crystal; symmetry; expt.; functional; volume [Å³/atom]
lithium hexafluorobismuthate; No. 2; LiBiF6 (R-3): volume 13.55 Å³/atom (diffraction); HSE06+D3; 12.8
Ni4Pd2In2N; I4/mmm; -; r2SCAN; 13.0
Mg₁₁Mo₁₂O₄₈; No. 12; -; r²SCAN+U; 13.4
Sr3LaAl8Th4O24; R32; -; r²SCAN+U; 10.8
BeIn₂S₄; No. 82; -; r²SCAN+rVV10; 21.9
Sr₃Ni₄; No. 12; -; r²SCAN+rVV10; 26.6
CsY₃Te₄; No. 166; -; PBEsol; 32.6
nickel tungstate; No. 113; NiWO4 (P2/c): volume 10.65 Å³/atom (diffraction); r²SCAN+U; 10.8